Calculated properties

cubic Na2Cd3Te4 (P-43m) / PBE+D3(BJ) / average volume per atom 33.3 Å^3/atom
hexagonal Ni7Al2Ga2 (P-6m2), (0001) biaxial strain, ε = -3% / PET-OMat-S (machine-learned potential) / average volume per atom 11.8 Å^3/atom
rhombohedral LaSc2In2N5 (R3m) / PBE / average volume per atom 13.4 Å^3/atom
HfZrN2 (P4/mmm) / PBEsol / average volume per atom 11.6 Å^3/atom
orthorhombic ZrGeO4 (Pmmm) / PBE / average volume per atom 11.6 Å^3/atom; vs experimental value: ZrGeO4 (I41/a): volume = 10.41 Å³/atom (diffraction)
hexagonal ordered Sn0.5Ge0.5 (P63mc) / SevenNet-l3i5 (machine-learned potential) / average volume per atom 29.1 Å^3/atom
tetragonal Mg2ScBiO6 (P4/mmm) / MACE-MPA-0 (machine-learned potential) / average volume per atom 13.8 Å^3/atom
NaCdP (P63mc) / PBEsol / average volume per atom 25.1 Å^3/atom